{"compound": "MgTa2O6 (magnesium tantalate)", "space_group": "No. 65", "method": "r2SCAN", "volume [Å³/atom]": 11.5, "observed": "MgTa2O6 (P42/mnm): volume 11.38 Å³/atom (diffraction)"}
{"compound": "K2NiF4-type Sr2VO4", "method": "r2SCAN+U", "largest atomic moment [μB]": 0.77, "magnetisation [T]": 0.00}
{"compound": "KAlTiO4", "space_group": "No. 173", "method": "HSE06", "calculated band gap [eV]": 6.02}
{"compound": "PuNiAl", "space_group": "No. 189", "method": "r2SCAN", "volume [Å³/atom]": 17.8}
{"compound": "PbPtBr6", "space_group": "No. 148", "method": "r2SCAN+rVV10", "density [g/cm³]": 5.98, "energy above competing phases [meV/atom]": 42, "cohesive energy [eV/atom]": 2.84}
{"compound": "melilite-type strontium magnesium disilicate", "method": "r2SCAN", "density [g/cm³]": 3.68, "energy above competing phases [meV/atom]": -18, "cohesive energy [eV/atom]": 6.12}
{"compound": "Li5Mn2O2F8", "space_group": "No. 1", "method": "r2SCAN+U", "volume [Å³/atom]": 10.3}
{"compound": "K6Cu6AlF21", "space_group": "No. 148", "method": "r2SCAN", "largest atomic moment [μB]": 0.72, "magnetisation [T]": 0.00, "lead of parallel spins over the best other order [meV per magnetic atom]": -45}
{"compound": "Y2O2(TeO3)", "space_group": "No. 4", "method": "PBE", "formation energy [eV/atom]": -2.63}
{"compound": "TlAgF4", "space_group": "No. 119", "method": "PBE", "calculated band gap [eV]": 0.22}
{"compound": "Cs2PdBr5", "space_group": "No. 107", "method": "HSEsol", "magnetic moment [μB/atom]": 0.00}
{"compound": "HgTe", "space_group": "P2/c", "method": "r2SCAN+rVV10", "calculated band gap [eV]": 0.50, "observed": "HgTe (F-43m): band gap 0.0 eV (300 K)"}
{"compound": "Rb2NaCrF5", "space_group": "No. 123", "method": "HSE06", "largest atomic moment [μB]": 2.90, "magnetisation [T]": 0.00, "lead of parallel spins over the best other order [meV per magnetic atom]": -28}
{"compound": "NaMg2PCl2", "space_group": "No. 166", "method": "r2SCAN+rVV10", "density [g/cm³]": 2.08, "cohesive energy [eV/atom]": 3.41}
{"compound": "scheelite hafnium germanate", "method": "the Bethe-Salpeter equation (on r2SCAN's bands)", "binding energy of the lowest singlet exciton by the Bethe-Salpeter equation [eV]": 0.612, "height of the first bright exciton above the lowest singlet [meV]": 0.000, "separation of the lowest singlet from the first that isn't dark [meV]": 0.000, "total oscillator strength of the first bright exciton [per nm³]": 1.47, "best-polarised oscillator strength of the first bright exciton [per nm³]": 2.2, "height of the lowest singlet exciton above the lowest triplet [meV]": 89.2}
{"compound": "NiS3", "space_group": "Im-3", "method": "r2SCAN+rVV10", "volume [Å³/atom]": 16.7}
{"compound": "A15 Mo3Sn", "method": "PBE", "formation energy [eV/atom]": 0.07}
{"compound": "Li9SbAs2", "space_group": "No. 166", "method": "HSE06", "formation energy [eV/atom]": -0.68}
{"compound": "Hf2GeO6", "space_group": "No. 15", "method": "HSE06", "magnetic moment [μB/atom]": 0.00}
{"compound": "NaTiO(BO3)", "space_group": "No. 188", "method": "r2SCAN", "density [g/cm³]": 3.02, "energy above competing phases [meV/atom]": 61, "cohesive energy [eV/atom]": 6.10}
{"compound": "Sc(SO4)Br", "space_group": "P4/nmm", "method": "r2SCAN+rVV10", "volume [Å³/atom]": 16.1}
{"compound": "Ba2FeAs2", "space_group": "No. 72", "method": "r2SCAN+rVV10", "remark": "the magnetic order is undecided", "largest atomic moment [μB]": 3.21, "magnetisation [T]": 0.00, "size of the spin polarisation at Fermi level [%]": 0.0, "lead of parallel spins over the best other order [meV per magnetic atom]": -3}
{"compound": "K3OsN3", "space_group": "No. 167", "method": "r2SCAN+rVV10", "volume [Å³/atom]": 21.8}
{"compound": "U3Pt3Sn4", "space_group": "No. 220", "method": "PBE", "density [g/cm³]": 12.74, "energy above competing phases [meV/atom]": 20, "cohesive energy [eV/atom]": 5.28, "states at Fermi level [per eV per atom]": 1.65}